Computed values

r2SCAN meta-GGA predicts that CsCuBr3 (I4/mmm) has a volume of 30.9 Å³ per atom. In experiments on CsCuBr3 (C2221), the volume is 30.98 Å³/atom (diffraction).
DFT-LDA gives Mg2Fe3Al (R-3m) an orbital moment of the most magnetic element of 0.045 μB, a Poisson's ratio (Hill average) of 0.260, a longitudinal speed of sound in a polycrystal of 6.250 km/s, a transverse speed of sound in a polycrystal of 3.560 km/s and an elastic Debye temperature of 497.2 K.
GW (G0W0 from r²SCAN) predicts that Ca2SnTe3 (P-3m1) has a computed smallest direct gap of 2.025 eV.
MACE-MPA-0 (machine-learned potential) gives Ru2Al2Co (R3m) a bulk modulus of 175 GPa.
r2SCAN meta-GGA predicts that RbLiSnF6 (P312) has a volume of 16.7 Å³ per atom.
WC gives Cu5Pt3 (P4/mmm) a density of states within about 0.2 eV of the Fermi level of 0.612 states/eV per atom.
DFT (PBEsol) predicts that HfSe (Cmcm) has a volume of 18.6 Å³ per atom.
HSE06 hybrid DFT gives Fr3CuAg2Bi2 (P-1) (P-1 order with 67% unlike pairs) (remark: doubtful: it includes the strain energy of another functional's geometry) an energy relative to the C2/m order with 67% unlike pairs of -1.260 meV/atom.